compound, space group, case, functional, remark, elastic Debye temperature [K], experimental value
In3Ga2AlSb6, C222, -, PET-OMAD-S (machine-learned potential), -, 216.6, -
Sc2GaN3, I4/mmm, -, DFT (PBEsol), -, 785.4, -
AlBAsSb, Pmm2, -, PET-OMat-S (machine-learned potential), -, 360.0, -
Ga2B2AsSb3, Pm, -, MACE-MPA-0 (machine-learned potential), -, 288.5, -
C, R-3, -, DFT (PBEsol), -, 2157, "C (diamond, Fd-3m): Debye temperature = 2230 K (limit as T approaches 0 K)"
In4B2As3Sb3, C2, -, MACE-MPA-0 (machine-learned potential), -, 205.8, -
Sb, Im-3m, -, r2SCAN+D4, -, 210.3, "Sb (R-3m): Debye temperature = 200 K (calorimetric, heat capacity Debye fit)"
Ga3AlN2P2, Cmm2, -, DFT (PBEsol), doubtful, 505.1, -
ordered In0.75Ga0.25Sb, Pmm2, -, DFT (PBEsol), -, 202.4, -
AuAlS2, P63/mmc, -, DFT (PBE), -, 280.7, -
WZ GaAs, -, -, DFT (PBE), -, 318.8, "GaAs (F-43m): Debye temperature = 345 K (calorimetric, low-temperature T^3 limit of the heat capacity)"
YN, P63/mmc, NiAs-type starting geometry, PET-MAD-S 1.6 (machine-learned potential), -, 530.2, -
Co, Fm-3m, -, DFT (r2SCAN), -, 518.6, Debye temperature = 410 K (cubic)
YInB2N4, Cm, -, DFT (PBE), -, 381.0, -
In2GaP2As, Cm, -, PET-OMat-S (machine-learned potential), -, 293.0, -
CoGe, Pm-3m, -, DFT (PBE), -, 293.2, "CoGe (P213): Debye temperature = 403 K (calorimetric, T^3 term of the low-temperature heat capacity)"
WGe, P-6m2, -, DFT (PBEsol), -, 374.2, -
ordered InP0.75Sb0.25, Cm, -, PET-OMat-S (machine-learned potential), -, 254.6, -
HfTaSi, Pnma, -, DFT (PBEsol), -, 361.7, -
In3ScAl2N6, P31m, -, DFT (PBE), -, 484.7, -
C49 HfSi2, Cmcm, -, MACE-MPA-0 (machine-learned potential), -, 485.1, -
In5Ga3P3Sb5, Pm, -, PET-OMAD-S (machine-learned potential), -, 223.0, -
Zn5S3SeTe, R3m, -, DFT (LDA), -, 308.2, -
CSi5, P3m1, -, DFT (r2SCAN), -, 693.2, -
CaSnS2, Cmmm, -, DFT (PBEsol), -, 334.6, -
AuO2, Fm-3m, -, MACE-MPA-0 (machine-learned potential), -, 342.7, -
dhcp La, P63/mmc, input structure in space group P63/mmc, DFT (LDA), -, 159.6, Debye temperature = 140 K (hexagonal)
wurtzite GaSb, P63mc, -, r2SCAN+D3(BJ), -, 267.0, GaSb (F-43m): Debye temperature = 266 K
VNiSi, F-43m, with the lattice vectors of TaNiSi, DFT (PBE), -, 450.1, -
MgZnSi2O6, R3, -, DFT (r2SCAN), -, 789.8, -
Y2GeSnO7, Cm, -, DFT (PBE), -, 382.7, -
ordered Hg0.5Zn0.5S, P63mc, -, PBE+D3(BJ), -, 217.1, -